Calculated properties

At the optB88-vdW level, fcc copper (at 12 GPa) shows a cell volume per atom of 11.0 A^3/atom. Experimentally, Cu (Fm-3m) at ambient pressure has a volume of 11.83 Å³/atom (diffraction).

According to HSE06@PBE, AlIn2PAs2 (space group Imm2) has a computed minimum vertical band gap of 1.256 eV.